platinum(IV) sulfide (PtS₂) (space group P3̄m1), -0.8% strain applied along the [11̄00] axis; GFN1-xTB (tight binding); volume: 16.5 Å³ per atom; vs measured: unstrained PtS2 (P-3m1): volume 18.26 Å³/atom (diffraction)
ordered W₀.₅Mo₀.₅SeTe (space group P3m1), +1.5% biaxial strain parallel to (0001); rev-vdW-DF2; volume: 23.4 Å³ per atom
strontium lead ruthenium oxide (SrPbRu₂O₆) (space group I4̄2m), +1% biaxial strain parallel to (110); MACE-MPA-0 (machine-learned potential); volume: 12.8 Å³ per atom
Na₆CTe (space group Pmmm); WC; volume: 31.9 Å³ per atom
AlB7N8 (space group Imm2), at 2 GPa; GFN1-xTB (tight binding); volume: 9.4 Å³ per atom
yttrium scandium nitride (YScN₂) (space group P4/mmm); rSCAN; volume: 13.1 Å³ per atom
BeSiCO (space group Amm2); MACE-MPA-0 (machine-learned potential); volume: 9.4 Å³ per atom
Pt2NiGe2 (space group Amm2), +0.5% uniaxial strain along [100]; MACE-MPA-0 (machine-learned potential); volume: 15.4 Å³ per atom
Ni3Sn2Bi2 (space group Cm); PBE; volume: 19.9 Å³ per atom
Cs2InAlH6 (space group Fm-3m); SevenNet-l3i5 (machine-learned potential); volume: 17.5 Å³ per atom
Fe2NiNO (space group I4mm), -1.6% biaxial strain in the (100) plane; PBE; volume: 10.1 Å³ per atom
SnSi₂CGe₂ (space group P3m1); PET-OMat-S (machine-learned potential); volume: 19.9 Å³ per atom